| Compound | Symmetry | Case | Method | Result | experimental value |
|---|---|---|---|---|---|
| hexagonal K1 Sb1 Zn1 | No. 194 | temperature: 300, grain: 50 | Boltzmann equation in r2SCAN | mean lattice thermal conductivity at 300 K by the Boltzmann equation in r2SCAN 2.87 W/(m K); lattice thermal conductivity in its worst direction at 300 K by the Boltzmann equation in r2SCAN 0.93 W/(m K); ratio of the best direction's lattice thermal conductivity to the worst's at 300 K by the Boltzmann equation in r2SCAN 4.14; mean width of the phonons, as a share of their frequency, at 300 K by the Boltzmann equation in r2SCAN 2.4 %; share of the lattice thermal conductivity that is tunnelling between modes at 300 K by the Boltzmann equation in r2SCAN 2 %; lattice thermal conductivity in r2SCAN at 300 K in grains of 50 nm 1.7 W/(m K) | - |
| trigonal Br2 La2 P1 | No. 164 | - | linear response in r2SCAN | electron-phonon coupling λ 0.27 | - |
| rhombohedral Cd1 F4 Pb1 | No. 166 | temperature: 300 | PET-OMAD, anharmonic (SCPH), static frequency at 300 K (on a structure that the potential relaxed and DFT didn't) | static frequency of the lowest optical mode at Γ at 300 K by SCPH in a learned potential 58 cm⁻¹ | - |
| LiSr2PdH5 | P4mm | - | r2SCAN meta-GGA | volume 12 Å³ per atom | - |
| BaTlSn4 | P6/mmm | - | r2SCAN meta-GGA | resistivity at 300 K of a square wire 8 nm wide in r2SCAN 37.3 μΩ cm | - |
| Hg5Re2O10 | P21/c | - | G0W0 with spin-orbit coupling | calculated band gap 2.9 eV | - |
| rhombohedral K2Sn2O3 | No. 166 | - | r2SCAN meta-GGA | volume 21 Å³ per atom | volume 21.28 Å³/atom (diffraction) |
| Ga6S7 | P-3m1 | - | r2SCAN meta-GGA | electronic permittivity by r2SCAN 5.66 | - |